First-principles data

We ran rev-vdW-DF2 on ZrVI6 in P-31m and found that its largest on-site spin moment is 2.324 μB.
When Mn2 O6 Ti1 Zn1 in R3 ((0001) biaxial strain, ε = -0.75%) is calculated with revPBE0, the largest on-site spin moment is 4.319 μB.
When As1 Cd1 Gd1 O1 in P4/nmm (with the lattice vectors of GdZnAsO) is calculated with r2SCAN meta-GGA, the largest on-site spin moment is 6.749 μB.
We ran DFT-LDA on Cu1 O6 Se1 Sr2 in I4/m (remark: doubtful: the run may have ended in a false, metastable or unconverged electronic or spin state) and found that its largest on-site spin moment is 0.000 μB.
We ran HSE06 hybrid DFT on F8 Gd1 Li2 Yb1 in I-4 (remark: 4f moments left out) and found that its largest on-site spin moment is 6.843 μB.
We ran BLYP on Cr1 Cs3 O8 in I-42m and found that its largest on-site spin moment is 0.969 μB.
We ran HSEsol on wolframite-type FeWO4 and found that its largest on-site spin moment is 3.668 μB. In experiments on it, the ordered moment is 4.75 μB (for Fe, 30 K, neutron powder diffraction).
When MnPdPtO6 in P-31c (spins ferromagnetic) is calculated with PBEsol+SOC, the largest on-site spin moment is 2.750 μB and the largest single-atom μ_orb (magnitude) is 0.021 μB.
We ran SOGGA on F4 Ni1 Sr1 in Cmcm (with the lattice vectors of SrHgF4) and found that its largest on-site spin moment is 1.729 μB.
We ran Hartree-Fock on C12H24MnN6O2S4 in P21/c (at 4 gigapascals) and found that its largest on-site spin moment is 4.550 μB.
When Cu1 N2 O8 Sr2 in C2/m is calculated with HSE06 hybrid DFT, the largest on-site spin moment is 0.701 μB.
When Mn1 Na2 Se4 Sn1 in I-4 (+2.4% [001] uniaxial strain) is calculated with TASK, the largest on-site spin moment is 4.467 μB.